Computed values

* Al3NP2 (I-4m2, No. 119): GGA-PBE elastic stiffness constant C33 130.9 GPa, elastic stiffness constant C44 69.28 GPa, ν_VRH 0.270, hardness (Vickers, empirical estimate) 8.507 GPa, isotropic aggregate V_P 8.315 km/s, transverse elastic wave velocity in the polycrystal 4.665 km/s
* SnSi4C (P3m1), +1.6% biaxial strain in the (0001) plane, other dimensions held: SCAN calculated bandgap energy 0.00 eV
* B2 MoTa, biaxial ε_∥ = +1%, (111) plane: GGA-PBE atomic volume 17.0 Å³/atom
* Rh2BaGe2 (I4/mmm, No. 139): GGA-PBEsol atomic volume 20.4 Å³/atom
* VTa3 (P2/m, No. 10), +1.6% (001) biaxial strain, out-of-plane dimension fixed: GGA-PBEsol ⟨d_NN⟩ 2.772 Å, shortest center-to-vertex distance in the Ta coordination polyhedron 2.761 Å, maximum first-shell Ta–neighbour separation r_max 3.345 Å
* LuCoB4 (Pbam): GGA-PBE atomic volume 9.1 Å³/atom
* rock-salt TiN (Fm-3m): GFN1-xTB (tight binding) (remark: without LO-TO splitting) top zone-centre optical mode 286 cm-1
* zinc-blende ZnS: BLYP ν_VRH 0.271, isotropic aggregate V_P 5.259 km/s, transverse elastic wave velocity in the polycrystal 2.946 km/s, Debye temperature from elastic constants 352.2 K; vs expt.: Poisson's ratio = 0.29 (sphalerite, CVD material), longitudinal speed of sound = 5.51 km/s (β), transverse speed of sound = 2.56 km/s (sphalerite, mean value for mineral), Debye temperature = 339 K (calorimetric, low-temperature heat capacity)
* AgNaB2 (P-6m2, No. 187), at 6 gigapascals: PBE+D4 electronic DOS in a window of about ±0.2 eV centered on the Fermi energy 0.132 states/eV per atom
* NbTaLiCsO6 (R3m, No. 160): MACE-MPA-0 (machine-learned potential) ΔE_f -2.55 eV atom⁻¹
* glaserite-type Cr2NaK3O8: GGA-PBE lattice constant a 5.950 Å, c-axis lattice parameter 7.625 Å, mass per unit volume 2.644 g/cc, ⟨d_NN⟩ 1.941 Å, shortest center-to-vertex distance in the Cr coordination polyhedron 1.638 Å, maximum first-shell Cr–neighbour separation r_max 1.666 Å; vs expt.: a = 5.857, c = 7.521 Å (diffraction), density = 2.767 g/cm³ (hexagonal)
* NbBiS2Se2, atomically thin sheet: GGA-PBE CBM depth below vacuum 5.28 eV
* IrTiO4 (P2_1/c, No. 14), under uniaxial strain of -0.5% in the [001] direction: GGA-PBEsol electronic DOS in a window of about ±0.4 eV centered on the Fermi energy 0.380 states/eV per atom, E_strain 0.165 meV per atom, σ_uniaxial (tensile > 0) -0.893 GPa
* CuCaP (P6_3/mmc, No. 194), under uniaxial strain of -1.5% in the [0001] direction: PET-OMAD-S (machine-learned potential) lowest zone-center optical phonon frequency (negative if imaginary) 104.2 cm-1
* Pb2ZrTiO6 (P4mm), +0.75% uniaxial strain along [100]: GGA-PBEsol E_strain 0.350 meV per atom, σ_uniaxial (tensile > 0) 1.202 GPa
* MgLa6Zn (P4/mmm): GGA-PBEsol atomic volume 30.1 Å³/atom
* HfSSe (P-3m1, No. 164): PET-OMat-S+D3(BJ) (machine-learned potential) bulk modulus B_0 41 GPa
* ordered Sn0.125Ge0.875 (P-43m, No. 215), lattice parameters set to SnSi7 values: r²SCAN isotropic aggregate V_P 5.469 km/s, transverse elastic wave velocity in the polycrystal 2.992 km/s, Debye temperature from elastic constants 355.9 K
* PbHgSTe (P4/mmm, No. 123), at 1.5 gigapascals: GGA-PBE (remark: doubtful: the average over energy may be far from the value at the Fermi level itself, and can even change the other way) electronic DOS in a window of about ±0.2 eV centered on the Fermi energy 0.354 states/eV per atom
* SnSiC2 (P3m1): GGA-PBEsol static relative permittivity 11.9
* ordered Ge1.5Si1.5N4 (Pm, No. 6): GGA-PBEsol calculated minimum direct band gap 3.328 eV
* YLaMgO4 (I4mm, No. 107): GGA-PBEsol (remark: doubtful) directionally averaged hole effective mass (harmonic mean) 1.649 m_e
* SnMnSe3 (R3, No. 146), nonmagnetic calculation: r²SCAN electronic DOS in a window of about ±0.2 eV centered on the Fermi energy 0.462 states/eV per atom
* SiSn (R3m), -3% biaxial strain in the (0001) plane: GGA-PBEsol atomic volume 25.7 Å³/atom
* LiVNBr (P-6m2), at 4 GPa: LDA magnetization M 0.09 μB per atom
* WSeO6 (P4/mmm, No. 123), lattice parameters set to WMoO6 values: GGA-PBEsol electronic DOS in a window of about ±0.2 eV centered on the Fermi energy 0.537 states/eV per atom
* ordered In0.5Ga0.5Se (P-6m2, No. 187): PET-OMat-S+D3(BJ) (machine-learned potential) atomic volume 26.9 Å³/atom
* AlB2-type HoB2, biaxial ε_∥ = -1%, (0001) plane: PBE+U mean magnitude of the group velocity on the Fermi surface 5.867 10⁵ m/s, largest atomic spin magnetic moment 3.990 μ_B, E_strain 3.161 meV per atom, average of the two in-plane principal stresses (tension taken as positive) -3.987 GPa
* ordered CGe0.5Si2.5 (Cm, No. 8): GGA-PBEsol electronic DOS in a window of about ±0.2 eV centered on the Fermi energy 0.279 states/eV per atom
* AlBi2ScO6 (P-6m2, No. 187): GGA-PBE (remark: without LO-TO splitting) top zone-centre optical mode 770 cm-1
* SnO (Pmn2_1, No. 31), biaxial ε_∥ = +2.4%, (010) plane: LDA atomic volume 18.4 Å³/atom; vs expt.: unstrained SnO (P4/nmm): volume = 18.13 Å³/atom (296 K, diffraction)
* CoIr (R-3m, No. 166), under uniaxial strain of +1.2% in the [0001] direction: optB88-vdW magnetization M 0.00 μB per atom